Simulation summary

HfNbSb [No. 59]
functional: r²SCAN
absorption of a small sphere in water (400 to 700 nm): 12 μm²/μm³
absorption of a small sphere in water (700 to 1350 nm): 4.9 μm²/μm³

AgNO3 [R3c]
functional: r²SCAN
volume: 13 Å³ per atom
observed: AgNO3 (Pbca): volume = 12.97 Å³/atom (diffraction)

TlNp6O18 [P1]
functional: r2SCAN+U
other spins edge below the valence band top: 0.63 eV
other spins edge above the conduction band bottom: 0.11 eV

LaPd7As2 [No. 139]
functional: r²SCAN
colour CIELAB (L*): 75
colour CIELAB (a*): -1
colour CIELAB (b*): -1
colour CIELAB (C*): 1

Mn2PdCuSb2 [No. 160]
functional: r²SCAN
remark: metallic, and in good metals electrons carry most of the heat
bulk over shear modulus: 2.67
longitudinal sound speed: 4.34 km/s
transverse sound speed: 2.17 km/s
mean sound speed: 2.44 km/s
Debye temperature: 270 K
minimum lattice thermal conductivity: 0.67 W/(m K)

C20H28N6O6S2 [No. 2]
functional: r²SCAN
r2SCAN gap without the coupling: 3.13 eV

In5Ga5Sn [P-6m2]
functional: r²SCAN
width of hyperbolic range: 0.00 eV
mean interband ε2 from 800 to 2500 nm: 105

CaAg6Ge2 [No. 123]
functional: r²SCAN
elastic constant (C11): 117 GPa
elastic constant (C12): 47.7 GPa
elastic constant (C13): 77.3 GPa
elastic constant (C33): 108 GPa
elastic constant (C44): 34.6 GPa
elastic constant (C66): 21.6 GPa